Computed values

At the r2SCAN level, Cu2Rh6Ca3Ba [R3m, #160] ([0001] axis strained uniaxially by -2.4%) shows a unit-cell edge length a of 5.437 Å, a c of 24.92 Å, a calculated density of 7.827 g/cm³, a nearest-neighbor distance averaged over all atoms of 2.724 Å, a smallest first-neighbour distance of rhodium of 2.564 Å and a longest Rh bond length in the first coordination shell of 3.164 Å.
At the r2SCAN level, Na2SeO4 [Cmcm, #63] shows a unit-cell edge length a of 5.886 Å, a b of 9.191 Å, a c of 7.061 Å, a calculated density of 3.286 g/cm³, a nearest-neighbor distance averaged over all atoms of 1.836 Å and a smallest first-neighbour distance of oxygen of 1.643 Å. Experimentally, Na2SeO4 (orthorhombic, Fddd) has a density of 3.213 g/cm³ (290.55 K).
According to r2SCAN, CdRhF6 [R-3] has a unit-cell edge length a of 5.105 Å, a c of 14.49 Å, a calculated density of 5.014 g/cm³ and a nearest-neighbor distance averaged over all atoms of 1.960 Å.
At the PBEsol level, NiNbGe2 [P4/nmm] (spins alternating (001) planes) shows a unit-cell edge length a of 3.653 Å, a c of 8.728 Å, a calculated density of 8.463 g/cm³ and a nearest-neighbor distance averaged over all atoms of 2.507 Å.
At the HSE06 level, Ag3Sc3Te2Se4 [C2/m, #12] shows a unit-cell edge length a of 6.914 Å, a b of 11.99 Å, a c of 6.795 Å, a calculated density of 6.070 g/cm³, a nearest-neighbor distance averaged over all atoms of 2.756 Å and a conventional-cell β of 90.08 °.
According to r2SCAN, LaInHgS3 [Cmcm] (-1% uniaxial strain along [100]) has a unit-cell edge length a of 4.235 Å, a b of 14.88 Å, a c of 10.75 Å, a calculated density of 5.395 g/cm³, a nearest-neighbor distance averaged over all atoms of 2.589 Å and a smallest first-neighbour distance of indium of 2.751 Å.
According to r2SCAN, IrTi [P4/mmm, #123] ([110] axis strained uniaxially by +0.8%) has a unit-cell edge length a of 2.926 Å, a c of 3.481 Å, a calculated density of 13.38 g/cm³, a nearest-neighbor distance averaged over all atoms of 2.694 Å, a smallest first-neighbour distance of titanium of 2.694 Å and a longest Ti bond length in the first coordination shell of 2.926 Å. When unstrained IrTi (P4/mmm) is measured, a = 2.948, c = 3.499 Å (diffraction).
At the r2SCAN level, In2AlSe4 [I-4] (-0.75% biaxial strain in the (001) plane) shows a unit-cell edge length a of 6.090 Å, a c of 11.04 Å, a calculated density of 4.645 g/cm³, a nearest-neighbor distance averaged over all atoms of 2.488 Å, a smallest first-neighbour distance of indium of 2.609 Å and a longest In bond length in the first coordination shell of 2.820 Å.
At the r2SCAN level, CoZr2Ge [P21/m, #11] (biaxially strained by -0.5% in the (010) plane) shows a unit-cell edge length a of 5.396 Å, a b of 3.771 Å, a c of 7.448 Å, a calculated density of 7.374 g/cm³, a nearest-neighbor distance averaged over all atoms of 2.555 Å and a smallest first-neighbour distance of zirconium of 2.623 Å.
According to r2SCAN, Mo3Ru [P21/m, #11] (P = 6 GPa) has a unit-cell edge length a of 5.398 Å, a b of 2.726 Å, a c of 8.169 Å, a calculated density of 10.75 g/cm³, a nearest-neighbor distance averaged over all atoms of 2.635 Å and a smallest first-neighbour distance of molybdenum of 2.607 Å.
According to r2SCAN, Ta3Sn [Pm-3n] has a unit-cell edge length a of 5.299 Å, a calculated density of 14.77 g/cm³, a nearest-neighbor distance averaged over all atoms of 2.728 Å, a smallest first-neighbour distance of tin of 2.962 Å and a longest Sn bond length in the first coordination shell of 2.962 Å. Experimentally, it has a = 5.276 Å (A15).
At the r2SCAN level, PtInSi [P4/nmm] shows a unit-cell edge length a of 4.271 Å, a c of 6.143 Å, a calculated density of 10.02 g/cm³, a nearest-neighbor distance averaged over all atoms of 2.580 Å, a smallest first-neighbour distance of silicon of 2.454 Å and a longest Si bond length in the first coordination shell of 2.454 Å.
According to PBEsol, CoRuBa2O6 [Fm-3m, #225] has a unit-cell edge length a of 7.924 Å, a calculated density of 7.084 g/cm³ and a nearest-neighbor distance averaged over all atoms of 2.126 Å.
At the r2SCAN level, SnInNiPd [P4mm, #99] ([001] axis strained uniaxially by -1.2%) shows a unit-cell edge length a of 3.618 Å, a c of 5.392 Å, a calculated density of 9.376 g/cm³, a nearest-neighbor distance averaged over all atoms of 2.622 Å, a smallest first-neighbour distance of palladium of 2.595 Å and a longest Pd bond length in the first coordination shell of 3.066 Å.
According to HSE06, SrSnO3 [Imma] (at 2.5 GPa) has a unit-cell edge length a of 5.687 Å, a b of 8.007 Å, a c of 5.733 Å, a calculated density of 6.470 g/cm³, a nearest-neighbor distance averaged over all atoms of 2.133 Å and a smallest first-neighbour distance of oxygen of 2.045 Å. Experimentally, SrSnO3 (perovskite, Pnma) at ambient pressure has a density of 6.434 g/cm³ (from unit-cell volume).
According to HSE06, Ba3IrO6 [C2/m] (+2.4% biaxial strain in the (010) plane) has a unit-cell edge length a of 10.72 Å, a b of 5.938 Å, a c of 6.449 Å, a calculated density of 6.777 g/cm³, a nearest-neighbor distance averaged over all atoms of 2.145 Å and a smallest first-neighbour distance of iridium of 1.936 Å.
At the PBEsol level, Pu2O3 [P-3m1] (+3.6% uniaxial strain along [11-20]) shows a unit-cell edge length a of 3.711 Å, a c of 5.768 Å, a calculated density of 12.62 g/cm³, a nearest-neighbor distance averaged over all atoms of 2.303 Å, a smallest first-neighbour distance of oxygen of 2.256 Å and a longest O bond length in the first coordination shell of 2.625 Å. As measured, Pu2O3 (A-type rare earth oxide, P-3m1) has a = 3.84, c = 5.957 Å. As measured, unstrained Pu2O3 (β, hexagonal, P-3m1) has a density of 11.47 g/cm³.
At the r2SCAN+D3(BJ) level, C14H14N4O6 [P-1] shows a unit-cell edge length a of 3.638 Å, a b of 7.403 Å, a c of 12.35 Å, a calculated density of 1.685 g/cm³ and a nearest-neighbor distance averaged over all atoms of 1.135 Å. Experimentally, C14H14N4O6 (P-1) has a = 3.671, b = 7.603, c = 12.478 Å (single crystal, 100 K, single-crystal X-ray diffraction, on the paper's own axes).
At the PBEsol level, AgErTe2 [P-421m, #113] (P = 4 GPa) shows a unit-cell edge length a of 6.730 Å, a calculated density of 8.522 g/cm³, a nearest-neighbor distance averaged over all atoms of 2.840 Å, a smallest first-neighbour distance of silver of 2.820 Å, a longest Ag bond length in the first coordination shell of 2.820 Å and a change in cell volume of -8.626 %. In the lab, AgErTe2 (tetragonal, AgGdTe2 type, P-421m) at ambient pressure shows a density of 7.6 g/cm³ (single crystal, X-ray).
According to HSE06, Y3Sc3Al2N8 [R3m] has a unit-cell edge length a of 3.220 Å, a c of 62.61 Å, a calculated density of 5.031 g/cm³, a nearest-neighbor distance averaged over all atoms of 2.250 Å, a smallest first-neighbour distance of nitrogen of 2.167 Å and a longest N bond length in the first coordination shell of 2.361 Å.
At the r2SCAN level, tetragonal TiCaO3 (biaxially strained by -3% in the (001) plane) shows a unit-cell edge length a of 5.211 Å, a c of 7.955 Å, a calculated density of 4.179 g/cm³, a nearest-neighbor distance averaged over all atoms of 2.023 Å, a smallest first-neighbour distance of titanium of 1.906 Å and a longest Ti bond length in the first coordination shell of 1.989 Å. In experiments on unstrained TiCaO3 (Pnma), the density is 4.1 g/cm³ (293 K). In experiments on unstrained TiCaO3 (tetragonal I4/mcm), a = 5.498, c = 7.783 Å (high-temperature phase, above 1498 K transition).
At the r2SCAN level, ZrRh6Al [P4/mmm] (+2% biaxial strain in the (001) plane) shows a unit-cell edge length a of 5.599 Å, a c of 3.759 Å, a calculated density of 10.37 g/cm³, a nearest-neighbor distance averaged over all atoms of 2.699 Å, a smallest first-neighbour distance of rhodium of 2.668 Å and a longest Rh bond length in the first coordination shell of 2.921 Å.
At the HSE06 level, Zn2PbCs2S4 [C2/m, #12] shows a unit-cell edge length a of 16.02 Å, a b of 4.113 Å, a c of 8.180 Å, a calculated density of 4.795 g/cm³, a nearest-neighbor distance averaged over all atoms of 2.668 Å and a conventional-cell β of 109.9 °.
At the HSE06 level, Ca3SiO [Imma] (-2% uniaxial strain along [100]) shows a unit-cell edge length a of 6.521 Å, a b of 9.442 Å, a c of 6.704 Å, a calculated density of 2.644 g/cm³, a nearest-neighbor distance averaged over all atoms of 2.500 Å and a smallest first-neighbour distance of silicon of 3.090 Å. When Ca3SiO (Imma) is measured, a = 6.668, b = 9.43, c = 6.668 Å (single crystal, 295 K, single-crystal XRD, on the paper's own axes).
At the PBEsol level, CoIr3 [C2/m, #12] (↑↑ spin arrangement) shows a unit-cell edge length a of 8.776 Å, a b of 2.679 Å, a c of 4.583 Å, a calculated density of 19.92 g/cm³ and a nearest-neighbor distance averaged over all atoms of 2.627 Å.
According to HSE06+D3, ScSb3Se4TeS [Pm, #6] has a unit-cell edge length a of 7.025 Å, a b of 3.968 Å, a c of 10.15 Å, a calculated density of 5.336 g/cm³, a nearest-neighbor distance averaged over all atoms of 2.671 Å and a conventional-cell β of 103.1 °.
According to PBEsol, AlCo5 [P-62m, #189] (biaxially strained by -2% in the (0001) plane) has a unit-cell edge length a of 4.208 Å, a c of 4.071 Å, a calculated density of 8.556 g/cm³, a nearest-neighbor distance averaged over all atoms of 2.420 Å, a smallest first-neighbour distance of aluminum of 2.429 Å and a longest Al bond length in the first coordination shell of 2.484 Å.
At the r2SCAN level, CrNb3C3 [R3m, #160] shows a unit-cell edge length a of 3.098 Å, a c of 29.20 Å, a calculated density of 7.527 g/cm³, a nearest-neighbor distance averaged over all atoms of 2.137 Å, a smallest first-neighbour distance of niobium of 2.168 Å and a longest Nb bond length in the first coordination shell of 2.261 Å.
At the HSE06 level, Tl2LaAcTe3Se [C2/m, #12] (biaxially strained by +0.5% in the (001) plane) shows a unit-cell edge length a of 16.28 Å, a b of 9.391 Å, a c of 9.739 Å, a calculated density of 6.674 g/cm³, a nearest-neighbor distance averaged over all atoms of 3.235 Å and a smallest first-neighbour distance of tellurium of 3.245 Å.
At the r2SCAN level, Bi3As5Te6 [Pm] (+1% biaxial strain in the (001) plane) shows a unit-cell edge length a of 7.294 Å, a b of 4.225 Å, a c of 14.17 Å, a calculated density of 6.847 g/cm³, a nearest-neighbor distance averaged over all atoms of 2.784 Å and a smallest first-neighbour distance of bismuth of 2.796 Å.
At the r2SCAN level, In2Au4BiSb [Amm2] (+0.8% uniaxial strain along [010]) shows a unit-cell edge length a of 16.69 Å, a b of 3.997 Å, a c of 10.77 Å, a calculated density of 12.46 g/cm³, a nearest-neighbor distance averaged over all atoms of 2.832 Å and a smallest first-neighbour distance of indium of 2.842 Å.
At the r2SCAN level, Ta2PbBaO6 [P4/mmm, #123] (biaxially strained by -2% in the (001) plane) shows a unit-cell edge length a of 3.992 Å, a c of 8.277 Å, a calculated density of 10.10 g/cm³, a nearest-neighbor distance averaged over all atoms of 2.176 Å, a smallest first-neighbour distance of tantalum of 1.996 Å and a longest Ta bond length in the first coordination shell of 2.071 Å.